Computed values

- MgTe (Fm-3m), started as rocksalt: HSE06@PBE theoretical band-gap energy 1.07 eV; vs measured: MgTe (F-43m): band gap = 3.6 eV
- Cu2NbN2Br (P-6m2), +4.5% biaxial strain in the (10-10) plane: LDA theoretical band-gap energy 0.00 eV
- TiMoN$_2$F$_4$ (Amm2): PBE+D3(BJ) theoretical band-gap energy 1.72 eV
- Na$_2$LiClBr$_2$ (P3m1): PBE+D3 theoretical band-gap energy 4.28 eV
- Hf$_3$SnO$_8$ (P4/mmm): GGA-PBEsol theoretical band-gap energy 1.71 eV
- Sr$_2$TiPbO$_6$ (Fm-3m), on the lattice of Ba2TiPbO6: GGA-PBEsol theoretical band-gap energy 1.48 eV
- GaSe, sheet, -1.5% uniaxial strain in its plane, at right angles to a shortest lattice vector: r²SCAN+D3(BJ)-ATM theoretical band-gap energy 2.60 eV
- MoTe$_2$, sheet, +2.4% biaxial strain in its plane: HSE06@PBE theoretical band-gap energy 1.51 eV
- LiZnAlF$_6$ (P312): HSE06@PBE theoretical band-gap energy 8.32 eV
- PbSeO$_3$, sheet, -0.75% biaxial strain in its plane: PBE0@PBE theoretical band-gap energy 5.69 eV
- Y$_2$O$_3$ (R-3c): GGA-PBEsol theoretical band-gap energy 4.40 eV; vs measured: Y2O3 (cubic, Ia-3): band gap = 5.6 eV
- SbIn$_2$Bi$_3$ (P-6m2): r²SCAN theoretical band-gap energy 0.00 eV